{"formula": "Tl6WO12", "sg": "R-3", "xc": "DFT-PBEsol", "lowest optical phonon at the zone centre (negative if imaginary) [cm⁻¹]": -27.22}
{"formula": "perovskite lanthanum scandate", "case": "+1.6% equibiaxial strain in (001), other strain components zero", "xc": "DFT-PBEsol", "lowest optical phonon at the zone centre (negative if imaginary) [cm⁻¹]": 86.76, "mean electronic relative permittivity": 5.054, "long-wavelength refractive index (mean over directions)": 2.248, "measured": "LaScO3 (Pnma): refractive index = 2.15 (film, ellipsometry at 400 nm)"}
{"formula": "LaPd4Zn", "sg": "Cmmm", "xc": "DFT-HSE06", "lowest optical phonon at the zone centre (negative if imaginary) [cm⁻¹]": 54.12}
{"formula": "TiNi2", "sg": "Fd-3m", "case": "under uniaxial strain of +1.6% in the [001] direction, other dimensions fixed", "xc": "DFT-r2SCAN", "lowest optical phonon at the zone centre (negative if imaginary) [cm⁻¹]": -30.19}
{"formula": "Au2ZnSnTe4", "sg": "I-4", "xc": "DFT-r2SCAN", "lowest optical phonon at the zone centre (negative if imaginary) [cm⁻¹]": 19.11}
{"formula": "Cs2LiInF6", "sg": "P-3m1", "xc": "PET-MAD-S 1.6 (machine-learned potential)", "lowest optical phonon at the zone centre (negative if imaginary) [cm⁻¹]": 44.05}
{"formula": "Ge2Zn3O5", "sg": "Cm", "xc": "DFT-PBEsol", "lowest optical phonon at the zone centre (negative if imaginary) [cm⁻¹]": 57.30, "mean electronic relative permittivity": 5.639, "long-wavelength refractive index (mean over directions)": 2.375}
{"formula": "V4CrFe", "sg": "P4/mmm", "case": "(001) plane strained biaxially by -1%", "xc": "DFT-PBEsol", "lowest optical phonon at the zone centre (negative if imaginary) [cm⁻¹]": 122.8}
{"formula": "AgCuGa2O4", "sg": "P-6m2", "xc": "DFT-r2SCAN", "remark": "doubtful", "lowest optical phonon at the zone centre (negative if imaginary) [cm⁻¹]": 44.19}
{"formula": "NaIn2Br3", "sg": "Immm", "xc": "DFT-r2SCAN", "lowest optical phonon at the zone centre (negative if imaginary) [cm⁻¹]": -27.40, "mean electronic relative permittivity": 4.771, "long-wavelength refractive index (mean over directions)": 2.184}
{"formula": "SrGeNb2O8", "sg": "C2/m", "case": "(001) plane strained biaxially by -3%", "xc": "DFT-HSE06", "lowest optical phonon at the zone centre (negative if imaginary) [cm⁻¹]": 49.32}
{"formula": "ordered HgSe0.25Te0.75", "sg": "Pm", "xc": "Stillinger-Weber (force field)", "lowest optical phonon at the zone centre (negative if imaginary) [cm⁻¹]": 38.54}
{"formula": "Ruddlesden–Popper Sr3Ti2O7", "sg": "I4/mmm", "xc": "DFT-PBEsol", "lowest optical phonon at the zone centre (negative if imaginary) [cm⁻¹]": 82.77, "mean electronic relative permittivity": 5.439, "long-wavelength refractive index (mean over directions)": 2.332, "birefringence (extraordinary less ordinary index)": -0.057, "measured": "electronic permittivity = 4.7 (powder, infrared reflectivity fit)"}
{"formula": "In3AlAs2Sb2", "sg": "Cmm2", "case": "+1% uniaxial strain along [010]", "xc": "DFT-HSE06", "lowest optical phonon at the zone centre (negative if imaginary) [cm⁻¹]": 48.00}
{"formula": "KBiSTe", "sg": "R3m", "xc": "DFT-PBEsol", "lowest optical phonon at the zone centre (negative if imaginary) [cm⁻¹]": 70.71, "mean electronic relative permittivity": 9.975, "mean lattice thermal conductivity at 300 K [W/(m K)]": 1.591, "lattice thermal conductivity across the c axis at 300 K [W/(m K)]": 1.851, "lattice thermal conductivity along the c axis at 300 K [W/(m K)]": 1.073, "mean lattice thermal conductivity at 300 K with a single isotope of each element [W/(m K)]": 1.597}
{"formula": "ordered Cs0.5K0.5AgO2", "sg": "C2", "case": "-3% equibiaxial strain in (001), other strain components zero", "xc": "r2SCAN+D3(BJ)", "lowest optical phonon at the zone centre (negative if imaginary) [cm⁻¹]": 57.07, "mean electronic relative permittivity": 3.935, "long-wavelength refractive index (mean over directions)": 1.984}